r2SCAN+U gives Ca2CrO4 (Pna21) a volume per atom of 12.8 Å³ per atom. r2SCAN+U gives orthorhombic NiSeO4 (Cmcm) a magnetic moment of 0.00 μB/atom. DFT-HSE06 predicts that CuAl3P2Se2 (P-4m2) has a calculated Eg (direct) of 1.90 eV. DFT-r2SCAN predicts that orthorhombic ScTi2N (Cmmm) has a magnetic moment of 0.00 μB/atom. DFT-HSE06 predicts that orthorhombic CdCr2Se3S (Imm2) has a calculated electronic band gap of 1.32 eV. DFT-r2SCAN gives tetragonal ScNi2Ge3 (I4/mmm) a ΔHf of -0.49 eV/atom. DFT-r2SCAN predicts that the (021) surface of ZrTiC (Pmmn) has a work function φ of 3.25 eV. derived from ABINIT (r2SCAN) and from the RPA on formation and cohesion (on r2SCAN's orbitals) gives tetragonal Pd5TlSe (P4/mmm) a random-phase approximation energy of formation relative to the DFT value of -0.024 eV/atom. derived from DFT (r2SCAN) gives tetragonal AgInS2 a band gap of the r2SCAN starting point for G0W0 of 0.86 eV. PBEsol+DMFT at 600 K with a fixed double counting, paramagnetic predicts that orthorhombic Fe5Ga (Cmmm) has a DMFT bandgap Eg in the PM phase of 0.0 eV, a largest instantaneous local magnetic moment along one axis from DMFT of 2.56 Bohr magnetons and a maximum single-axis long-lived local moment of the paramagnetic phase from DMFT of 2.21 Bohr magnetons. DFT-r2SCAN gives hexagonal Ba2Sr(CO3)3 (P63mc) a mass per unit volume of 4.18 g/cm³, an energy above the convex hull of competing phases of 30 meV per atom and an E_coh per atom of 6.04 eV/atom. AFQMC on cohesion (with the RPA's size correction) predicts that orthorhombic KSCN (Pbcm) has an auxiliary-field QMC cohesive energy E_coh of 4.596 eV/atom and a correlation share of E_coh of 39 %. DFT-r2SCAN gives tetragonal SrAg8Ga4 (I4/mmm) a bulk modulus B of 84 GPa. DFT-HSE06 predicts that triclinic CuV2O6 has a calculated electronic band gap of 3.17 eV. DFT-r2SCAN predicts that tetragonal CoPd8 (I4/mmm) has a ΔHf of -0.02 eV/atom. DFT-r2SCAN gives RhZn4 (I4/m) a volume per atom of 13.6 Å³ per atom. DFT-r2SCAN gives hexagonal MnFeGa (P63/mmc) a bulk modulus B of 148 GPa. r2SCAN+U predicts that V3O7 (C2/c) (remark: not an altermagnet) has a spin polarisation of the current along its most favourable direction of 0.00 %, a largest altermagnetic splitting between spin-up and spin-down bands of 0.00 eV and an average AM spin splitting of 0.000 eV. DFT-r2SCAN gives the (010) orthorhombic Sc2Pt surface (Pnma) an E_surf of 1.47 J/m². DFT-PBEsol predicts that orthorhombic VCr2C2 (Cmc21) has a volume per atom of 8.9 Å³ per atom. Measurements on VCr2C2 (Cmcm) find a volume of 9.27 Å³/atom (diffraction). DFT-r2SCAN predicts that tetragonal Fe2GaSi (P4/mmm) has a bulk modulus B of 235 GPa. DFT (LDA) predicts that CrAl3 (I4/mmm) (compare: mixture) has a calculated Eg (LDA) of 0.00 eV. DFT-r2SCAN predicts that rock-salt SnS (Fm-3m) has a G of 33.4 GPa and a Young's modulus of elasticity of 84 GPa. In experiments on SnS (Pnma), the shear modulus is 14.5 GPa (ultrasonic pulse echo) and the Young's modulus is 39.6 GPa (ultrasonic pulse echo). diffusion Monte Carlo on cohesion (with LDA's fixed nodes, against r2SCAN+rVV10) predicts that rhombohedral Al4C3 (R-3m) has a DMC correction to E_coh of -0.17 eV/atom.